{"compound": "CaPd4Au8", "space_group": "I4/mmm", "method": "DFT-r2SCAN", "mean atomic volume [Å3/atom]": 18.2}
{"compound": "CsLiB2C14", "space_group": "Pmmm", "method": "DFT (LDA)", "mean atomic volume [Å3/atom]": 11.5}
{"compound": "Sc2ReSi2", "space_group": "C2/m", "method": "DFT-r2SCAN", "mean atomic volume [Å3/atom]": 17.6}
{"compound": "K4CdAs2", "space_group": "R-3m", "method": "DFT-r2SCAN", "mean atomic volume [Å3/atom]": 38.4, "experimental value": "volume 38.42 Å³/atom (diffraction)"}
{"compound": "NbMoSe", "space_group": "P4/nmm", "method": "rev-vdW-DF2", "mean atomic volume [Å3/atom]": 18.3}
{"compound": "Ba9As2Se6", "space_group": "Cmcm", "method": "DFT-r2SCAN", "mean atomic volume [Å3/atom]": 38.3}
{"compound": "TiSn2O4", "space_group": "P4_2/mbc", "method": "DFT-r2SCAN", "mean atomic volume [Å3/atom]": 15.4}
{"compound": "KCu2ScAl2Si2O12", "space_group": "P-1", "method": "r2SCAN+U", "mean atomic volume [Å3/atom]": 12.5}
{"compound": "Ta8Ni15Pt8", "space_group": "P-4m2", "system": "without spin polarization", "method": "DFT-r2SCAN", "mean atomic volume [Å3/atom]": 13.6}
{"compound": "CeCu3Al4O12", "space_group": "Im-3", "method": "DFT-r2SCAN", "mean atomic volume [Å3/atom]": 9.1}
{"compound": "Cs2Te (cesium telluride)", "space_group": "Pnma", "method": "r2SCAN+rVV10", "mean atomic volume [Å3/atom]": 48.6}
{"compound": "Mg2CoGa", "space_group": "P63/mmc", "method": "r2SCAN+rVV10", "mean atomic volume [Å3/atom]": 16.5}